Calculated properties

formula; symmetry; case; functional; result; measured
CrTe2 (chromium ditelluride); C2/m; parallel spins; LDA; net magnetization 0.77 μB/atom; CrTe2 (P-3m1): saturation moment per atom = 0.7 μB (magnetisation)
ZnAl4As4S; R3m; -3.6% biaxial strain in the (0001) plane; MACE-MPA-0+D3(BJ) (machine-learned potential); "elastic strain energy 29.23 meV atom⁻¹; mean biaxial stress (tension positive) -6.031 GPa"; -
ScInAl2O6 (scandium indium aluminum oxide); Cm; -; PBEsol; elastic-constant Debye temperature TD 450.9 K; -
Co3Cu7 intermetallic; C2/m; -; OFR2; net magnetization 0.47 μB/atom; -
KSeO4; P-1; -; r2SCAN; enthalpy of formation -1.05 eV/atom; -
Rb2KNb3O9 (rubidium potassium niobium oxide); P3m1; -; PBEsol; cell volume per atom 13.2 Å^3/atom; -
TaAg2Al5 intermetallic; I4/mmm; -; PET-OMat-S (machine-learned potential); bulk modulus B 98 GPa; -
HfWSe4; P-3m1; -; rVV10; enthalpy of formation -0.68 eV/atom; -